Crystal & Space group & Theory & Remark & Result & experiment \\
\hline
Ni$_9$Bi & P$\bar{3}$ & r2SCAN & the magnetic order is undecided & maximum atomic magnetic moment μ$_{max}$ 0.82 Bohr magnetons; magnetization 0.55 T; magnitude of the spin polarisation P at the Fermi energy 67 %; energy of the lowest non-ferromagnetic order relative to the ferromagnetic state 2 meV per magnetic atom & - \\
Sr5PdSn4 & P-1 & r2SCAN & - & mass density 5.02 g/cc; E$_{coh}$ 3.35 eV per atom; total density of states (TDOS) at E$_F$ 0.26 per eV per atom & - \\
defect chalcopyrite CdAl2S4 & I-4 & r2SCANh & - & calculated band gap E$_g$ 4.02 eV & band gap = 3.82 eV (single crystal, 295 K, transmittance and reflectance) \\
CoCrF$_6$ & P2$_1$/c & r2SCAN+U & - & mass density 3.96 g/cc; formation energy ΔE$_{cp}$ relative to the most competing phases -1 meV/atom & - \\
Rb$_2$AcUSe$_4$ & R$\bar{3}$m & PBE & - & volume per atom 34.6 A^3/atom & - \\
LuCu$_5$S$_4$ & C2/c & r2SCAN & - & volume per atom 16.5 A^3/atom & - \\
YbYAs & I4/mmm & r2SCAN+rVV10 & - & mass density 7.84 g/cc; formation energy ΔE$_{cp}$ relative to the most competing phases 87 meV/atom; E$_{coh}$ 4.36 eV per atom; total density of states (TDOS) at E$_F$ 0.81 per eV per atom & - \\
PdSeS & Pca2$_1$ & r2SCAN+rVV10 & - & exfoliation energy normalised by in-plane area 26.4 meV/Å² & - \\
Zr$_2$N & P2/m & r2SCAN & - & volume per atom 16.2 A^3/atom & - \\
ZrRuGe & P4/nmm & r2SCAN & - & volume per atom 17.7 A^3/atom & - \\
2H-LiTaSe$_2$ & - & r2SCAN & - & volume per atom 18.0 A^3/atom & - \\
EuZnGaO$_4$ & R3m & r2SCAN & - & volume per atom 12.7 A^3/atom & - \\
rubidium ozonide & P2$_1$ & r2SCAN & - & mass density 3.15 g/cc; formation energy ΔE$_{cp}$ relative to the most competing phases 45 meV/atom; E$_{coh}$ 2.98 eV per atom & - \\
ferric arsenate & F$\bar{4}$3m & r2SCAN+U & - & volume per atom 22.3 A^3/atom & FeAsO4 (P21/c): volume = 12.36 Å³/atom (diffraction) \\
Rb4OI2 & I4/mmm & PBE & - & calculated E$_g$ (direct) 0.86 eV & - \\
CsPuO$_4$ & P4/mbm & r2SCAN & - & mass density 6.40 g/cc; E$_{coh}$ 4.95 eV per atom & - \\